BiO [No. 166] by r2SCAN+rVV10 => cell volume per atom 22.0 Å³/atom
Mn15IrO48Cl16 [Pm] by HSE06+D3 => cell volume per atom 17.8 Å³/atom
BiCuCl4 [No. 91] by r²SCAN => cell volume per atom 26.9 Å³/atom
LaBe3N3 [No. 223] by r²SCAN => cell volume per atom 9.1 Å³/atom
Ga2Te3 [No. 122] by r2SCAN+rVV10 => cell volume per atom 30.9 Å³/atom
AlSiTe3 [No. 162] by r2SCAN+rVV10 => cell volume per atom 29.2 Å³/atom
Ca9Y2O12 [C2/m] by HSE => cell volume per atom 14.5 Å³/atom
CdSnSe2 [No. 36] by r²SCAN => cell volume per atom 30.2 Å³/atom
Pb15Zr16O45(TeO3) [No. 1] by HSE => cell volume per atom 14.6 Å³/atom
SrCaHf2O6 [P42/nmc] by r²SCAN => cell volume per atom 13.2 Å³/atom
CuNbW2Se6 [No. 193] by r2SCAN+rVV10 => cell volume per atom 19.3 Å³/atom
Sr2Mg3Se5 [R-3m] by r2SCAN+rVV10 => cell volume per atom 24.1 Å³/atom
KBa7Cu4(AsO4)7(SO4) [No. 6] by r2SCAN+U => cell volume per atom 17.1 Å³/atom
ZrAl2Si [No. 51] by r²SCAN => cell volume per atom 17.1 Å³/atom
ScMg3 [I-43m] by BEEF-vdW => cell volume per atom 23.5 Å³/atom
LiB24N24 [No. 10] by r2SCAN+D4 => cell volume per atom 8.8 Å³/atom
Sc2In(AsO4)3 [No. 74] by r²SCAN => cell volume per atom 11.7 Å³/atom
Sr3ONF [No. 44] by HSE => cell volume per atom 18.2 Å³/atom
TiIr2Zn [No. 225] by r²SCAN => cell volume per atom 14.1 Å³/atom
KTmZrSe4 [No. 14] by r2SCAN+rVV10 => cell volume per atom 26.3 Å³/atom
Nb3Ge [No. 123] by r²SCAN => cell volume per atom 17.6 Å³/atom; vs measured: Nb3Ge (Pm-3n): volume = 17.25 Å³/atom (diffraction)
Ca6Sn13Te20 [No. 123] by r2SCAN+rVV10 => cell volume per atom 32.2 Å³/atom
Rb2MgZnF6 [No. 123] by r²SCAN => cell volume per atom 13.6 Å³/atom
CsScPt3 [No. 164] by r2SCAN+rVV10 => cell volume per atom 34.3 Å³/atom